Compound; Symmetry; System; Method; Remark; Result; observed
AuGaS2; R-3m; -; PBEsol; -; "min. optical phonon freq. at Γ (imag. as negative) 67.58 1/cm; mean high-frequency relative permittivity 9.571; κ_L (⊥ c, 300 K) 3.929 W/(m K); static refractive index n(0) averaged over directions 3.094"; -
lithium silver titanium sulfide Li2Ag2TiS4; C222; -; PBEsol; -; calculated lowest direct bandgap 1.695 eV; -
intermetallic TiRh4Zn2Ga; P4/mmm; -; HSE06; doubtful: it includes the strain energy of another functional's geometry; ΔH_f -0.94 eV atom⁻¹; -
TiNiCuAl; F-43m; at 12 GPa; HSE06; -; "D(E) averaged from about 0.2 eV below to about 0.2 eV above E_F 0.301 states/eV per atom; average band velocity magnitude at E_F 4.393 10⁵ m/s"; -
sodium yttrium bismuth oxide Na2YBiO4; P2/m; at a pressure of 2.5 GPa; HSE12; -; atomic volume 13.9 Å³ per atom; -
rhombohedral tungsten disulphide; -; -; r²SCAN+rVV10; -; atomic volume 18.1 Å³ per atom; volume = 17.74 Å³/atom (diffraction)
Ta3CN2; Cm; -; PBEsol; -; atomic volume 10.8 Å³ per atom; -
RbKS5; Cm; at 3 GPa; HISS; -; calculated energy band gap 2.79 eV; -
magnesium zinc oxide MgZn2O3; I4/mmm; at a pressure of 3 GPa; r2SCAN; -; calculated energy band gap 2.31 eV; MgZn2O3 (alloy, P63mc): band gap = 3.99 eV (film, optical transmission)
silver ruthenium bromide Ag2RuBr6; Fm-3m; constrained to the K2RuBr6 lattice; PBEsol; -; calculated energy band gap 0.00 eV; -
intermetallic NbIr; P4/mmm; biaxial ε_∥ = -0.8%, (110) plane; r2SCAN; without LO-TO splitting; top zone-centre optical mode 208 1/cm; -
CdHgZn2S4; Cm; -; PBEsol; -; "hole effective mass m_h* harmonically averaged over directions 0.300 mₑ; shear modulus (VRH average) 23.23 GPa; E_Hill 62.58 GPa; Voigt-Reuss-Hill Poisson ratio ν_VRH 0.347; polycrystalline longitudinal elastic wave velocity v_l 4.281 km/s"; -
thallium lithium yttrium iodide Tl2LiYI6; Fm-3m; -; LDA; -; atomic volume 36.4 Å³ per atom; -
ordered Mg0.5Cd0.5O; R-3m; -; LDA; -; calculated lowest direct bandgap 1.803 eV; -
intermetallic NbCo5; P-62m; -; PBEsol+DMFT; -; "largest paramagnetic-state d-shell local moment at long times 0.390 μ_B; maximum equal-time d-shell moment 1.737 μ_B; quasiparticle mass renormalization 1.680"; -
AlBiIn3P3; Cm; -; r2SCAN; -; min. optical phonon freq. at Γ (imag. as negative) 22.36 1/cm; -